First-principles data

With r2SCAN, we obtain for Ga2TeS2 [Cc] a computed smallest valence-to-conduction band separation at the same k-point of 0.94 eV.
With HSE06, we obtain for ScAsTe [Pnma] a computed smallest valence-to-conduction band separation at the same k-point of 0.66 eV and a computed E_g (with SOC) of 0.51 eV.
Calculations on SrCa3Hf4O12 [Pm] with HSE06 yield a computed smallest valence-to-conduction band separation at the same k-point of 6.07 eV.
With HSE06, we obtain for wurtzite InP [P63mc] a computed smallest valence-to-conduction band separation at the same k-point of 1.48 eV and a computed E_g (with SOC) of 1.45 eV. In experiments on InP (P63mc), the band gap is 1.42 eV (nanostructure, 300 K, photoluminescence).
Calculations on K2Sn2Se5 [C2/c] with HSE06 yield a computed smallest valence-to-conduction band separation at the same k-point of 1.84 eV and a computed E_g (with SOC) of 1.68 eV.
Calculations on Mg3SeS2 [Cc] with HSE06 yield a computed smallest valence-to-conduction band separation at the same k-point of 4.08 eV.
Calculations on Bi3NbO7 [C2221] with HSE06 yield a computed smallest valence-to-conduction band separation at the same k-point of 3.14 eV and a computed E_g (with SOC) of 2.82 eV.
Calculations on NbOBr2 [Immm] (nonmagnetic calculation) with r2SCAN yield a computed smallest valence-to-conduction band separation at the same k-point of 1.02 eV.
Calculations on PrSF [P4/nmm] with HSE06 (remark: 4f levels left out) yield a computed smallest valence-to-conduction band separation at the same k-point of 2.16 eV. When it is measured, the optical gap is 2.6 eV (tetragonal, PbFCl type, diffuse reflectance).
With r2SCAN, we obtain for Zn3Mo2O9 [P21/m] a computed smallest valence-to-conduction band separation at the same k-point of 3.36 eV and a computed E_g (with SOC) of 3.26 eV.
With HSE06, we obtain for CdIn4As4Se [R3m] a computed smallest valence-to-conduction band separation at the same k-point of 0.43 eV and a computed E_g (with SOC) of 0.30 eV.
With r2SCANh, we obtain for KIrS2 [R-3m] a computed smallest valence-to-conduction band separation at the same k-point of 2.35 eV, a computed E_g (with SOC) of 2.21 eV, a density ρ of 6.17 g/cm^3 and a formation energy ΔE_cp relative to the most competing phases of -68 meV per atom.
With HSE06, we obtain for EuMoO4 [I41/a] a computed smallest valence-to-conduction band separation at the same k-point of 0.89 eV.
With HSE06, we obtain for BiCdO3 [R3] a computed smallest valence-to-conduction band separation at the same k-point of 2.37 eV.
With HSEsol, we obtain for Sr2F5 [C2/m] a computed smallest valence-to-conduction band separation at the same k-point of 5.60 eV, a density ρ of 3.85 g/cm^3 and a formation energy ΔE_cp relative to the most competing phases of 42 meV per atom.
Calculations on Ag2BeSiS4 [I-4] with HSE06 yield a computed smallest valence-to-conduction band separation at the same k-point of 3.53 eV, a computed E_g (with SOC) of 3.37 eV, a density ρ of 4.12 g/cm^3 and a formation energy ΔE_cp relative to the most competing phases of 0 meV per atom.
Calculations on YSBr [Pmmn] with HSE06 yield a computed smallest valence-to-conduction band separation at the same k-point of 3.84 eV.
Calculations on Li2SrSiS4 [I-42m] with HSE06 yield a computed smallest valence-to-conduction band separation at the same k-point of 3.78 eV and a computed E_g (with SOC) of 3.78 eV. Measurements on Li2SrSiS4 (I-42m) find a band gap of 3.94 eV (powder, 295 K, diffuse reflectance).
With HSE06, we obtain for NaTa3O8 [Ibam] a computed smallest valence-to-conduction band separation at the same k-point of 4.44 eV and a computed E_g (with SOC) of 4.24 eV.
Calculations on zinc-blende BP with HSE06 yield a computed smallest valence-to-conduction band separation at the same k-point of 4.35 eV, a density ρ of 3.00 g/cm^3 and a formation energy ΔE_cp relative to the most competing phases of -303 meV per atom. In experiments on it, the density is 2.97 g/cm³ (sphalerite, theoretical (X-ray) density). In experiments on BP (F-43m), the smallest direct gap is 4.25 eV (film, photo- and electroreflectance).
With HSE06, we obtain for PmTiSbO6 [P312] (remark: 4f levels left out) a computed smallest valence-to-conduction band separation at the same k-point of 4.97 eV and a computed E_g (with SOC) of 4.75 eV.
Calculations on Zn2OS [I-42d] with r2SCANh yield a computed smallest valence-to-conduction band separation at the same k-point of 2.44 eV, a density ρ of 4.89 g/cm^3 and a formation energy ΔE_cp relative to the most competing phases of 69 meV per atom.
Calculations on Ba2TiSe4 [P21/m] with HSEsol yield a computed smallest valence-to-conduction band separation at the same k-point of 2.66 eV, a computed E_g (with SOC) of 2.63 eV, a density ρ of 4.99 g/cm^3 and a formation energy ΔE_cp relative to the most competing phases of -13 meV per atom.
With r2SCANh, we obtain for melilite-type Ba2CoSi2O7 a computed smallest valence-to-conduction band separation at the same k-point of 3.99 eV, a density ρ of 4.57 g/cm^3 and a formation energy ΔE_cp relative to the most competing phases of -17 meV per atom.